First-principles data

PbAs2O6 (space group P-31m, #162), (11-20) surface, 10.0 Å thick by PBEsol -> calculated band gap 2.63 eV
zinc-blende AlP (space group F-43m), (110) surface, 5.8 Å film by PBE -> calculated band gap 0.39 eV [experiment: bulk AlP (F-43m): band gap 2.45 eV (300 K, indirect absorption edge)]
Sc2InAl3S3Te6, 2D slab by PBE -> calculated band gap 0.00 eV
trigonal Te, (0001) surface, 9.9 Å thick by HSE06 -> calculated band gap 0.00 eV [experiment: bulk Te (P3121): band gap 0.34 eV (300 K)]
titanium tungsten oxide (TiWO5) (space group Pmn2_1, #31), (100) surface, 9.5 Å thick by HSE03 -> calculated band gap 2.19 eV
SrZnOS (space group Cmcm, #63) by HSE06@PBE -> calculated band gap 3.70 eV
SnGeSb2Te3Se2 (space group Cm, #8) by HSE06 -> calculated band gap 0.00 eV
ZrWC2 (space group P-6m2), (11-20) surface, 6.1 Å film by r2SCAN -> calculated band gap 0.00 eV
mercury zinc sulfide (HgZn3S4) (space group Cm, #8), (010) surface, 5.9 Å thick by HSE06@PBE -> calculated band gap 3.09 eV
Pd-Zn-Al compound PdZnAl (space group F-43m, #216), (110) surface, 10.4 Å thick by PBEsol -> calculated band gap 0.00 eV
LaB2O4Cl (space group P-1) by r²SCAN+rVV10 -> calculated band gap 5.10 eV
ZnCl2 (space group P42/nmc), sheet, 5 layers by r²SCAN+D3(BJ) -> calculated band gap 4.51 eV
cadmium zinc selenide (CdZnSe2) (space group P3m1, #156), (11-20) surface, 8.3 Å thick by HSE06@PBE -> calculated band gap 2.66 eV [experiment: bulk CdZnSe2 (alloy, F-43m): band gap 2.1 eV (experimental value quoted from Adachi's 2009 compilation)]
hafnium titanium selenide (HfTiSe4) (space group Pc, #7), (010) surface, 12.9 Å thick by PBEsol -> calculated band gap 0.55 eV
strontium zinc silicide (SrZn2Si2) (space group Imm2, #44) by PBE -> calculated band gap 0.00 eV
strontium hafnium tin oxide (Sr2HfSnO6) (space group I4/m, #87) by PBEsol -> calculated band gap 3.72 eV
Ti-Ni compound TiNi (space group P4/mmm, #123) by revTPSS -> calculated band gap 0.00 eV [experiment: TiNi (phase not stated): band gap 0 eV (metallic, no gap)]
AsSbSeTe2 (space group R3m), sheet, 3 layers by HSE06@PBE -> calculated band gap 0.61 eV
TiO2-II by LDA -> calculated band gap 2.55 eV [experiment: TiO2 (Pbcn): band gap 3.18 eV (powder, nanostructure, valence-loss EELS and UV-VIS diffuse reflectance)]
TaNbAsP (space group Imm2, #44), (010) surface, 10.2 Å thick by r2SCAN -> calculated band gap 0.00 eV
Mg2PCl (space group P3m1, #156), (11-20) surface, 5.9 Å thick by HSE06@PBE -> calculated band gap 1.89 eV
CdMnSeTe (space group R3m, #160), (11-20) surface, 4.4 Å thick by PBE (remark: not the ground state) -> calculated band gap 0.85 eV
Ga2BSbAs2 (space group P3m1, #156), (11-20) surface, 9.7 Å thick by r2SCAN -> calculated band gap 0.84 eV
magnesium lead tin selenide (MgPb4SnSe6) (space group P2/m, #10) by HSE06@PBE -> calculated band gap 0.44 eV
gamma-TiCu, (100) surface, 7.8 Å thick by r2SCAN -> calculated band gap 0.00 eV
indium gallium arsenide (In2Ga3As5) (space group R3m, #160), (11-20) surface, 6.2 Å thick by optB88-vdW -> calculated band gap 0.35 eV [experiment: Ga0.6In0.4As (alloy, F-43m): band gap 0.9 eV (polycrystal, direct, n-type, extrapolated to 0 K, optical absorption)]
Cd2SSe (space group P4/mmm, #123) by PBEsol -> calculated band gap 0.00 eV
hexagonal Na3Bi (space group P6_3/mmc, #194) by HSE06 -> calculated band gap 0.24 eV [experiment: Na3Bi (P63/mmc): band gap 0.3 eV (film, 2 layers, 5 K, scanning tunnelling spectroscopy)]
SrPbHfTiO6 (space group I-4, #82) by WC -> calculated band gap 2.54 eV
α-SnSe (space group Pnma), sheet, 2 layers by HSE06 (remark: doubtful) -> calculated band gap 1.31 eV [experiment: SnSe (alpha phase, Pnma): band gap 1.4 eV (few layers, film, 6 layers, 4.2 K, scanning tunneling spectroscopy)]
ScInSe3 (space group P3m1), sheet, 1 layer by optB88-vdW -> calculated band gap 0.78 eV
TeSe (space group C2, #5), (100) surface, 16.7 Å thick by PBE -> calculated band gap 0.48 eV [experiment: bulk Se0.5Te0.5 (alloy, P3121): optical gap 0.75 eV (approximate, nominal composition, optical absorption)]